Calculated properties

Q: What does PBEsol give for the (010) surface of SnGe2Se3 (Cm) (4.0 Å film)?
A: The electron affinity is 3.88 eV.

Q: What does SevenNet-0 (machine-learned potential) give for Si substituting for Ga in GaSc3N4 (Pmm2) (1 in 4)?
A: The substitution energy E$_{sub}$ is -1.32 eV.

Q: What does rev-vdW-DF2 give for an atomically thin sheet of alpha-SnSe (Pnma) (4 monolayers)?
A: The electron affinity is 3.86 eV.
In experiments on SnSe (orthorhombic (GeS-type, Pnma)), the electron affinity is 4.03 eV ((100) face, photoemission plus optical absorption).

Task: estimate the PBE result for chalcopyrite CdSiAs2 (I-42d).
Answer: calculated band gap 0.38 eV
Measurements on CdSiAs2 (I-42d) find a band gap of 1.55 eV (chalcopyrite, at Γ).

Task: estimate the r2SCAN+D3(BJ)-ATM result for IrO2 (Pa-3).
Answer: DOS within ~0.4 eV of E$_F$ 0.614 states/eV per atom

Task: estimate the PBE result for Bi$_2$InGaO$_6$ (R3).
Answer: cell parameter a 5.725 Å and lattice constant c 15.03 Å

Task: estimate the PBE result for an atomically thin sheet of Sn$_3$GeS$_2$Se$_6$ (remark: doubtful: it includes the strain energy of another functional's geometry).
Answer: E$_{mix}$ (reference: Sn$_2$SSe$_3$ and Ge$_2$SSe$_3$ sheets of the same type) 10.40 meV/atom

Q: What does PBEsol give for Th$_2$Al (101) (I4/mcm) (11.2 Å thick film)?
A: The work function φ is 3.31 eV.

Q: What does PBEsol+D3(BJ) give for Si$_2$CGe (010) (Cm) (6.8 Å thick film)?
A: The calculated band gap is 0.31 eV.

Q: What does r2SCAN give for TaNb$_2$C$_3$ (I4/mmm)?
A: The cell parameter a is 3.164 Å and the lattice constant c is 13.45 Å.

Q: What does PBEsol give for SnSi3 (P3m1)?
A: The Voigt–Reuss–Hill shear modulus is 41.16 GPa, the Young's modulus (Voigt–Reuss–Hill average) is 104.1 GPa, the single-crystal elastic constant C11 is 128.5 GPa, the single-crystal elastic constant C12 is 52.52 GPa, the single-crystal elastic constant C13 is 32.85 GPa and the single-crystal elastic constant C33 is 169.1 GPa.

Q: What does PBEsol+D3 give for GaAlP$_2$ (100) (P$\bar{4}$m2) (17.5 Å thick film)?
A: The electron affinity is 4.45 eV.

Q: What does HSE06@PBE give for rock-salt SrS (001) (17.9 Å thick film)?
A: The calculated minimum direct band gap is 3.480 eV.
Experiment gives bulk SrS (NaCl type, Fm-3m) a smallest direct gap of 4.83 eV (single crystal, 2 K, direct gap at X point).

Q: What does PBE give for a (001)-oriented slab of VO$_2$ (t ≈ 7 Å, outermost V atoms replaced with Ti)?
A: The mean NN distance is 1.852 Å, the z$_{max}$ − z$_{min}$ of the atomic positions is 5.726 Å and the minimum distance d$_{min}$ from a substitution site to any atom in the rest of the slab is 1.806 Å.

Q: What does LDA give for Sc$_2$CO (10$\bar{1}$0) (R$\bar{3}$m) (4.6 Å thick film) (remark: doubtful: it includes the strain energy of another functional's geometry)?
A: The surface formation energy is 2.89 J/m2.

Q: What does LDA give for a Ga atom occupying a Sn lattice site ($\mathrm{Ga_{Sn}}$) in Ti$_6$BSn$_2$ (P$\bar{6}$2m) (substitution level 1/6) (remark: doubtful: it includes the strain energy of another functional's geometry)?
A: The substitution energy E$_{sub}$ is 0.09 eV.

Task: estimate the PBE result for the (001) surface of Ag (Fm-3m) (8.1 Å film).
Answer: surface formation energy 0.80 J/m2
When Ag (Fm-3m) is measured, the mean surface energy is 1.14 J/m² (crystal-vapour).

Q: What does PBE give for Ag$_2$Ni$_3$Sn$_2$ (C2/m)?
A: The smallest interatomic separation is 2.569 Å.

Q: What does PBE give for AgTaS$_3$ (110) (Cmcm) (9.9 Å thick film)?
A: The ionization potential is 5.58 eV.

Q: What does PBEsol give for YLuSi$_2$O$_7$ (C2)?
A: The V/N is 12.7 Å³/atom.

Task: estimate the rSCAN result for a neutral Ge interstitial in SnSi4C3Ge2 (Cm) (30-atom cell).
Answer: DOS within ~0.4 eV of E$_F$ 0.168 states/eV per atom

Q: What does PBEsol give for Ta$_2$WMoN$_4$ (010) (Cm) (6.1 Å thick film)?
A: The surface formation energy is 1.41 J/m2.

Q: What does PBEsol give for Ca$_4$In$_4$SbAs$_3$ (R3m)?
A: The V/N is 27.6 Å³/atom.

Q: What does PBE give for CrB-type HfNi (001) (10.2 Å thick film)?
A: The DOS within ~0.2 eV of E$_F$ is 0.799 states/eV per atom.

Q: What does PBEsol give for rock-salt RbCl (Fm$\bar{3}$m)?
A: The V/N is 35.0 Å³/atom.
Measurements on RbCl (Fm-3m) find a volume of 35.63 Å³/atom (diffraction).

Task: estimate the mBJ result for neutral interstitial Zn ($\mathrm{Zn_{i}}$) in CdZnO$_2$ (R3m) (28-atom simulation cell).
Answer: calculated largest eigenvalue gap in the neighborhood of the Fermi level 1.141 eV and calculated E$_{LUMO}$ − E$_{HOMO}$ 0.000 eV

Q: What does r2SCAN+D3(BJ)-ATM give for Ga$_4$P$_2$SbAs (I$\bar{4}$) (remark: doubtful)?
A: The static relative permittivity is 13.1.

Q: What does PBE give for a (110)-oriented slab of GaP (t ≈ 10 Å, outermost P atoms replaced with N) (remark: doubtful)?
A: The work function φ is 4.90 eV.

Q: What does LDA give for MnFeTe$_2$ (10$\bar{1}$0) (P$\bar{3}$m1) (10.8 Å thick film)?
A: The net magnetization is 1.33 μB per atom.

Q: What does AM05 give for YGa3Sc6N10 (Pm)?
A: The average electron effective mass is 0.40 m0.

Q: What does SevenNet-0 (machine-learned potential) give for BaFe2S3 (Cmcm)?
A: The V/N is 20.1 Å³/atom.
Experiment gives it a volume of 21.70 Å³/atom (diffraction).

Task: estimate the PBEsol result for Ge(In) in CsRbLiInCl₆ (F-43m) (substituted fraction x = 1/4) (remark: doubtful).
Answer: net spin magnetization integrated over the cell 0.997 μ_B